rubidium calcium tantalum oxide RbCa₂TaO₅ in Immm; HSE06; volume per atom: 14.6 Å^3/atom
yttrium scandium indium nitride YSc₂InN₄ in I4/mmm, under uniaxial strain of -1% in the [110] direction; PET-MAD-S 1.6 (machine-learned potential); volume per atom: 12.5 Å^3/atom
zirconium molybdenum platinum silicide Zr₃MoPt₂Si₃ in Amm2; HSEsol; volume per atom: 16.1 Å^3/atom
GaK₂O₂F in P3̄m1; PET-OMat-S (machine-learned potential); volume per atom: 14.2 Å^3/atom
AgRu₂ intermetallic in I4/mcm; LDA; volume per atom: 15.1 Å^3/atom
Al₄GaAsSb₄ in R3m, (0001) plane strained biaxially by -3%; HISS; volume per atom: 26.4 Å^3/atom
RbCsH₄N₂ in Pm, (001) plane strained biaxially by +1.5%; r2SCAN; volume per atom: 17.0 Å^3/atom
Ga₂TeSe₂ in Cm; PET-OMAD-S+D3(BJ) (machine-learned potential); volume per atom: 24.6 Å^3/atom [experiment: Ga2TeSe2 (I41md): volume 28.26 Å³/atom (diffraction)]
Eu2HfZrP4 in P2/m; r2SCAN (remark: not the ground state); volume per atom: 21.5 Å^3/atom
SrAlF6 in Fm-3m, +2.4% biaxial strain in the (001) plane; HSE06; volume per atom: 19.4 Å^3/atom
trigonal barium disilicide in P3̄m1; PET-OMAD-S (machine-learned potential); volume per atom: 24.6 Å^3/atom [experiment: volume 25.20 Å³/atom (diffraction)]
AlB5N6 in P3m1, at 2.5 GPa; PET-OMat-S (machine-learned potential); volume per atom: 6.7 Å^3/atom